Computed values

Formula & Space group & System & Theory & Remark & Result & experiment \\
\hline
hexagonal La$_{3}$Mg$_{3}$Ni$_{2}$Zn & P$\bar{6}$2m & (30$\bar{3}$1) slab, no spin & PBEsol & - & surface energy 1.01 J m-2 & - \\
CaNi9Al9 & R3m & interstitial He & r2SCAN & in a cell of 57 atoms & single-atom helium binding energy in the host -0.78 eV; relaxation volume of one He interstitial 3.8 Å³ & - \\
orthorhombic Ti$_{3}$BO & Cmcm & - & r2SCAN & - & bulk modulus B$_{0}$ 196 GPa & - \\
Li2CaRh2Ga2 & R-3m & - & r2SCAN+rVV10 & - & modulus of rigidity (G) 26 GPa; Young's modulus 67 GPa & - \\
rhombohedral Li$_{5}$Zn$_{2}$N$_{3}$ & R3m & - & r2SCAN & - & modulus of rigidity (G) 39 GPa; Young's modulus 98 GPa & - \\
orthorhombic SrSO$_{4}$ & Cmcm & - & HSEsol & - & V/N 14.2 Å^3/atom & SrSO4 (Pnma): volume = 12.79 Å³/atom (diffraction) \\
MgNiTi3SnO10 & P2/m & (011) surface, slab: large & the study of adsorption in HSE06 (starting from r2SCAN's structures) & - & E$_{ads}$ of OH (HSE06) 1.54 eV & - \\
RbIr4Al3Sb & P4/nmm & - & r2SCAN+rVV10 & - & ρ 10.74 g/cm³; E$_{coh}$ per atom 5.81 eV atom⁻¹; DOS at E$_{F}$ 0.17 per eV per atom & - \\
orthorhombic Gd$_{4}$Au$_{2}$O$_{9}$ & Pbcn & - & r2SCAN & - & ρ 9.37 g/cm³; formation energy with respect to competing phases 1 meV atom⁻¹; E$_{coh}$ per atom 5.85 eV atom⁻¹ & - \\
triclinic ZnMn$_{12}$Al$_{7}$Si$_{11}$O$_{44}$(AsO$_{4}$) & P1 & - & r2SCAN+U & - & ΔE$_{f}$ -2.77 eV atom⁻¹ & - \\
hexagonal K$_{2}$PbSi$_{3}$O$_{9}$ & P6$_{3}$/m & - & HSE06 & - & calculated direct band gap 4.52 eV & - \\
tetragonal W$_{2}$MoN$_{3}$ & P4/mmm & - & r2SCAN & - & V/N 11.5 Å^3/atom & - \\
cubic MgPtTe & F$\bar{4}$3m & (111) slab & r2SCAN & - & surface energy 0.79 J m-2 & - \\
tetragonal CuBe$_{2}$GaSe$_{4}$ & I$\bar{4}$ & (101) slab & r2SCAN & - & surface energy 0.73 J m-2 & - \\
hexagonal NaMg$_{11}$Hf$_{11}$TiB$_{48}$ & P6/mmm & - & PBEsol & - & bulk modulus B$_{0}$ 185 GPa & - \\
MgInAs & P21/m & - & HSE06 & - & calculated energy gap 0.00 eV & - \\
monoclinic Pb$_{3}$Zr$_{2}$TiO$_{12}$ & P2/c & - & a fit to the RPA's screening (on r2SCAN's bands) & - & inverse screening length μ 1.38 Å⁻¹ & - \\
orthorhombic LaGdO$_{3}$ & Pnma & - & PBEsol, at the ground state's structure & - & estimated depth of the Ce³⁺ 5d level below the conduction band edge 0.42 eV & - \\
orthorhombic Sc$_{4}$Ti$_{3}$WN$_{8}$ & Pmmn & (011) slab & r2SCAN & - & work function 3.05 eV & - \\
hexagonal HfPt & P6$_{3}$/mmc & - & r2SCAN & - & bulk modulus B$_{0}$ 173 GPa & - \\
Fe13Cu2Si4 & Cmcm & (010) surface & RPBE & - & E$_{ads}$(H) from RPBE 0.04 eV; RPBE-calculated adsorption energy E$_{ads}$ for CH$_{3}$ 1.18 eV; RPBE adsorption energy of H relative to that of CH$_{3}$ -1.14 eV & - \\
tetragonal CaBe$_{2}$N$_{2}$ & I4/mcm & - & GW (G0W0 from r2SCAN) & - & calculated energy gap 4.35 eV & - \\
hexagonal Cu$_{7}$InAl$_{6}$O$_{14}$ & P6$_{3}$/m & - & r2SCAN & - & ρ 5.38 g/cm³; formation energy with respect to competing phases 36 meV atom⁻¹; E$_{coh}$ per atom 5.37 eV atom⁻¹ & - \\
rhombohedral Bi$_{2}$Se$_{2}$S & R$\bar{3}$m & (0001) slab & r2SCAN+rVV10 & - & ionization potential (IP) 5.91 eV & - \\